Q: What does r²SCAN give for Si_Sb in YLa2Sb2 (No. 127) (1 in 16)?
A: The density of states within about 0.4 eV of the Fermi energy is 0.801 states/eV per atom.

Task: estimate the r²SCAN result for neutral Sn_Ga in Sn4GaMg3 (No. 47) (32-atom cell).
Answer: density of states within about 0.4 eV of the Fermi energy 0.425 states/eV per atom

Task: estimate the MS0 result for neutral Co_Al (next to 6 Al, 4 Ni and 4 Ru) in Al6Ni2CoRu3 (No. 38) (24-atom cell).
Answer: density of states within about 0.4 eV of the Fermi energy 0.431 states/eV per atom, spin polarisation of the electronic states near the Fermi level -1.66 %, total spin magnetic moment of the cell 3.041 μB and maximum local spin moment 1.971 μB

Task: estimate the r²SCAN result for neutral V_Ta (site 1 of 3) in Mo3Ta3C4 (No. 99) (40-atom cell).
Answer: density of states within about 0.4 eV of the Fermi energy 0.438 states/eV per atom

Task: estimate the r2SCAN+SOC result for neutral V_In in In4Mg9 (No. 87) (39-atom cell).
Answer: density of states within about 0.4 eV of the Fermi energy 0.376 states/eV per atom

Q: What does LDA give for Pd_Pt in AuPt2Sc3 (No. 123) (1 in 8)?
A: The density of states within about 0.4 eV of the Fermi energy is 0.708 states/eV per atom.

Q: What does GGA-PBEsol give for a neutral Sc-on-Se antisite (site 1 of 3) in Sc5TeSe5 (P-1) (33-atom cell)?
A: The density of states within about 0.4 eV of the Fermi energy is 0.564 states/eV per atom.

Task: estimate the r²SCAN result for a neutral B interstitial in Sc3Ir3BGe2 (P31m) (27-atom cell).
Answer: density of states within about 0.4 eV of the Fermi energy 0.276 states/eV per atom

Task: estimate the GGA-PBEsol result for Li_Ag in CdAg (No. 221) (6.25% Li).
Answer: density of states within about 0.4 eV of the Fermi energy 0.255 states/eV per atom

Task: estimate the vdW-DF3-opt1 result for TaCo2Cu (P4/mmm) (remark: doubtful: the average over energy may be far from the value at the Fermi level itself, and can even change the other way).
Answer: density of states within about 0.4 eV of the Fermi energy 0.291 states/eV per atom

Task: estimate the HSE12s result for Au_Pd in PdSrGe3 (No. 107) (1 in 5).
Answer: density of states within about 0.4 eV of the Fermi energy 0.276 states/eV per atom

Task: estimate the TPSS result for TaCaBa2O6 (No. 12).
Answer: density of states within about 0.4 eV of the Fermi energy 0.863 states/eV per atom

Q: What does WC give for Al_Si in Ni2TiSi2 (No. 139) (25% Al)?
A: The density of states within about 0.4 eV of the Fermi energy is 0.743 states/eV per atom.

In experiments on ZnMn3C (Pm-3m), the ordered moment is 1.3 μB (powder, for Mn, 295 K, neutron diffraction).
Q: What does GGA-PBEsol give for ZnMn3C (No. 221)?
A: The density of states within about 0.4 eV of the Fermi energy is 0.916 states/eV per atom, the spin polarisation of the electronic states near the Fermi level is -23.17 % and the maximum local spin moment is 1.700 μB.

Q: What does HSE06 give for Al4GaInP2As4 (No. 12)?
A: The density of states within about 0.4 eV of the Fermi energy is 0.289 states/eV per atom.

Q: What does HSE06 give for N_C (site 5 of 7) in V3Ta2Hf2C7 (No. 160) (4.76% N) (remark: doubtful: the cells may differ in a second way, such as a distortion that only some of them made, so their differences needn't come from the stated change)?
A: The density of states within about 0.4 eV of the Fermi energy is 0.216 states/eV per atom.

Task: estimate the GGA-PBEsol result for Ta substituting for W (next to 6 Ti and 8 W) in Ti2W5 (R-3m) (20% Ta).
Answer: density of states within about 0.4 eV of the Fermi energy 0.983 states/eV per atom

Q: What does GGA-PBEsol give for TiSi (Cmmm)?
A: The density of states within about 0.4 eV of the Fermi energy is 0.601 states/eV per atom.

Task: estimate the r²SCAN result for Co substituting for Fe in FeIr3 (Pm-3m) (1 in 8).
Answer: density of states within about 0.4 eV of the Fermi energy 0.880 states/eV per atom, spin polarisation of the electronic states near the Fermi level 15.47 %, total spin magnetic moment of the cell 30.16 μB and maximum local spin moment 3.289 μB

Task: estimate the GGA-PBEsol result for HfFeMnSi2 (No. 119).
Answer: density of states within about 0.4 eV of the Fermi energy 0.682 states/eV per atom, spin polarisation of the electronic states near the Fermi level -34.50 % and maximum local spin moment 1.901 μB

Q: What does vdW-DF-cx give for C_B (site 2 of 2) in AlNb2TaB8 (No. 191) (1 in 32)?
A: The density of states within about 0.4 eV of the Fermi energy is 0.263 states/eV per atom.

Q: What does GGA-PBEsol give for Zn_Ga in Ga2In9Mg (No. 123) (1 in 4)?
A: The density of states within about 0.4 eV of the Fermi energy is 0.417 states/eV per atom.

Task: estimate the HISS result for In_Ga in GaZn2 (No. 139) (1 in 9).
Answer: density of states within about 0.4 eV of the Fermi energy 0.206 states/eV per atom

Task: estimate the LDA result for ordered Ba0.5Ca0.5Au (No. 123).
Answer: density of states within about 0.4 eV of the Fermi energy 0.652 states/eV per atom

Q: What does r²SCAN give for TiMn2Ag2Se6 (No. 162)?
A: The density of states within about 0.4 eV of the Fermi energy is 0.386 states/eV per atom, the spin polarisation of the electronic states near the Fermi level is 88.65 % and the maximum local spin moment is 4.008 μB.

Q: What does optPBE-vdW give for neutral V_Ni (next to 8 Co and 4 Ni) in AgNi3Co4 (No. 10) (32-atom cell)?
A: The density of states within about 0.4 eV of the Fermi energy is 1.227 states/eV per atom, the spin polarisation of the electronic states near the Fermi level is -71.60 %, the total spin magnetic moment of the cell is 33.36 μB and the maximum local spin moment is 1.742 μB.

Task: estimate the WC result for A15 AlNb3 (No. 223).
Answer: density of states within about 0.4 eV of the Fermi energy 1.308 states/eV per atom

Q: What does GFN1-xTB (tight binding) give for W_Mo (site 2 of 2) in Mo3ZrS8 (No. 187) (1 in 9)?
A: The density of states within about 0.4 eV of the Fermi energy is 0.109 states/eV per atom.

Task: estimate the optB86b-vdW result for Zn_Nb in 2H-NbS2 (1 in 8) (remark: doubtful: the cells may differ in a second way, such as a distortion that only some of them made, so their differences needn't come from the stated change).
Answer: density of states within about 0.4 eV of the Fermi energy 0.619 states/eV per atom

Q: What does MS0 give for Nb5CrCN5 (Pm) (remark: not the ground state)?
A: The density of states within about 0.4 eV of the Fermi energy is 0.366 states/eV per atom, the spin polarisation of the electronic states near the Fermi level is 2.69 % and the maximum local spin moment is 2.812 μB.

Task: estimate the TASK result for CoFeCr6B4 (No. 38).
Answer: density of states within about 0.4 eV of the Fermi energy 0.663 states/eV per atom

Q: What does r²SCAN give for Mn_Sc in Sc2MgSi2 (No. 127) (1 in 12)?
A: The density of states within about 0.4 eV of the Fermi energy is 0.380 states/eV per atom, the spin polarisation of the electronic states near the Fermi level is 7.43 %, the total spin magnetic moment of the cell is 3.757 μB and the maximum local spin moment is 4.063 μB.